Calculated properties

| compound | symmetry | method | remark | enthalpy of formation [eV atom⁻¹] | experiment |
|---|---|---|---|---|---|
| La2TiFeO6 | #123 | DFT (r2SCAN) | doubtful: it includes the strain energy of another functional's geometry | -3.17 | - |
| MgB2Cl8 | #164 | DFT (r2SCAN) | doubtful: it includes the strain energy of another functional's geometry | -1.19 | - |
| PbZnSSe | #160 | DFT (LDA) | doubtful: it includes the strain energy of another functional's geometry | -0.52 | - |
| Ga2Al2N3P | #6 | DFT-PBEsol | - | -0.71 | - |
| LuPb2AsO6 | #123 | AM05 | doubtful: it includes the strain energy of another functional's geometry | -1.64 | - |
| A15 Ti3Au | - | WC | - | -0.40 | - |
| ZrTaSi | #46 | DFT (r2SCAN) | - | -0.68 | - |
| Mg2ScVO6 | #9 | r2SCAN+rVV10 | doubtful: it includes the strain energy of another functional's geometry | -3.00 | - |
| NaSn5 | P-421m | PET-OMat-S (machine-learned potential) | - | -0.07 | - |
| Fe6ZnSn | P2/m | MACE-MPA-0 (machine-learned potential) | - | 0.20 | - |
| Hf4CN2 | #139 | DFT-PBEsol | - | -1.40 | - |
| WSn3Te8 | #187 | optB88-vdW | - | 0.10 | - |
| NaAuO | #67 | DFT-PBEsol | - | -0.72 | - |
| BiGe2SbTe5 | #156 | SCAN | doubtful: it includes the strain energy of another functional's geometry | -0.09 | - |
| NbTiS4 | #31 | DFT (r2SCAN) | - | -1.24 | - |
| Ca6SiGeN2 | #225 | SCAN | - | -0.81 | - |
| Cd3SiTe | #47 | DFT (LDA) | - | 0.17 | - |
| La2YAlO6 | #6 | DFT-PBE | - | -3.30 | - |
| HfNbTi2O8 | #89 | DFT-PBEsol | - | -3.10 | - |
| In4GaAlN6 | #156 | DFT (r2SCAN) | doubtful: it includes the strain energy of another functional's geometry | -0.34 | - |
| Mg4Se3Te | #8 | PBEsol+D3(BJ) | doubtful: it includes the strain energy of another functional's geometry | -1.05 | - |
| MgZn3O4 | #156 | PW91 | doubtful: it includes the strain energy of another functional's geometry | -1.77 | - |
| Sn3Ge4Si5 | #156 | DFT-PBEsol | - | 0.11 | - |
| GaAl2BAs4 | Pm | MACE-MPA-0+D3(BJ) (machine-learned potential) | - | -0.15 | - |
| lanthanum metaborate | #5 | DFT-PBE | - | -2.73 | - |
| Au2ClBr | #38 | DFT (r2SCAN) | doubtful: it includes the strain energy of another functional's geometry | 0.01 | - |
| Co3InGaO6 | Cm | PBE+U | - | -1.68 | - |
| Sr2HfGeO6 | Fm-3m | DFT (r2SCAN) | - | -3.15 | - |
| ScYAlN3 | #156 | DFT (r2SCAN) | - | -1.52 | - |
| copper antimony diselenide | #156 | MACE-MPA-0 (machine-learned potential) | - | -0.05 | CuSbSe2 (Pnma): formation enthalpy -98.49 kJ/mol, or -0.2552 eV/atom (powder, 298 K, EMF) |
| B2NP | #46 | DFT-PBE | - | -0.28 | - |
| cadmium(II) sulfide | #186 | DFT-PBEsol | - | -0.62 | CdS (hexagonal, P63mc): formation enthalpy -161.9 kJ/mol |